DFT results

monoclinic La₄PtN₂Te₂ (C2/m)
functional: r²SCAN+rVV10
volume: 26.5 Å³/atom

triclinic RbCdGeAs₂ (P1̄)
functional: r²SCAN+rVV10
volume: 27.3 Å³/atom
lab value: volume 27.30 Å³/atom (173 K, diffraction)

orthorhombic Ca₅Si₂As₆ (Pbam)
functional: r2SCAN
volume: 23.8 Å³/atom

Cs3CrO4 (C2)
functional: r²SCAN+U
volume: 23.7 Å³/atom

orthorhombic La₂Zn₂Sn (Cmmm)
functional: r2SCAN
volume: 25.7 Å³/atom

monoclinic Pb₂CuO₂IBr (Cm)
functional: r²SCAN+rVV10
volume: 22.1 Å³/atom

hexagonal Y₃PdGa₅ (P6̄2m)
functional: r2SCAN
volume: 19.7 Å³/atom

PtAl4Si (R-3m)
functional: r2SCAN
volume: 17.5 Å³/atom

tetragonal Zr₂CoAu (P4/mmm)
functional: r2SCAN
volume: 18.3 Å³/atom

hexagonal Ti₄ZnSbN₂ (P6̄m2)
functional: r2SCAN
volume: 13.8 Å³/atom

hexagonal Sc₃Ru₂PtGa₃ (P6̄2m)
functional: r2SCAN
volume: 16.9 Å³/atom

monoclinic C₈H₁₂FeKN₈ (C2/c)
functional: r²SCAN+rVV10
volume: 11.0 Å³/atom
lab value: volume 11.71 Å³/atom (193 K, diffraction)

orthorhombic Y₃O₄Cl (Cmcm)
functional: r2SCAN
volume: 17.0 Å³/atom

hexagonal Ba₂Pt₇In₁₂ (P6̄)
functional: r2SCAN
volume: 22.2 Å³/atom

orthorhombic Pd₃Pt₂Zn₃ (Immm)
functional: r2SCAN
volume: 14.4 Å³/atom

monoclinic MgMnO(PO₄) (Cc)
functional: r²SCAN+U
volume: 10.9 Å³/atom